DFT results

compound	space group	system	experimental value	theory	remark	result
InCuGa2O4	P-6m2	-	-	DFT-LDA	-	lowest q = 0 optical phonon frequency ν_opt (minus sign if imaginary) 51.23 cm-1
InGaSeTe	P-6m2, #187	-	-	optB88-vdW	-	ΔEf -0.4 eV/atom
CuAu-I ordered InGaAs2	P-4m2, #115	-0.75% biaxial strain in the (001) plane	-	PBE+D3(BJ)	-	average volume per atom 26 Å3/atom
ZrSiC2	P3m1, #156	-	-	MACE-MPA-0 (machine-learned potential)	-	Voigt–Reuss–Hill shear modulus 28.34 GPa; VRH Young's modulus 79.84 GPa; elastic stiffness c11 205.1 GPa; elastic stiffness c12 112.5 GPa; elastic stiffness c13 109.0 GPa; elastic stiffness c33 240.8 GPa
NiFe	P2/m	-	NiFe (alloy, Fm-3m): ordered moment 2.6 μB (for Fe, neutron diffuse scattering)	GGA-PBE	-	electronic density of states near the Fermi level (within about 0.2 eV) 0.815 states/eV per atom; spin polarization around the Fermi energy -60.01 %; max. atomic spin moment ms 2.651 Bohr magnetons
CaSnTi2O6	P4/mmm, #123	-	-	DFT-LDA	-	effective mass of electrons 0.60 m_e
SnAs2Te4	I-4m2, #119	-	-	DFT-LDA	-	electronic density of states near the Fermi level (within about 0.2 eV) 0.604 states/eV per atom
Ge2PBr	-	2D slab, +1.2% biaxial strain in its plane	-	HSE	-	electron affinity (EA) 4.3 eV
LaKO2	P63/mmc, #194	at 1.5 GPa	-	RPBE	-	calculated direct gap Eg,dir 1.505 eV
Rh2NiAgAl12	I4/mmm	at 6 GPa	-	GGA-PBEsol	-	electronic density of states near the Fermi level (within about 0.4 eV) 0.338 states/eV per atom
HfSnSSe3	P3m1	at 3 GPa	-	PET-OMat-S+D3(BJ) (machine-learned potential)	without LO-TO splitting	ω_max(Γ) 333 cm-1
Li5NCl2	R-3m, #166	at 6 GPa	-	GGA-PBEsol	-	volume strain εV -11.14 %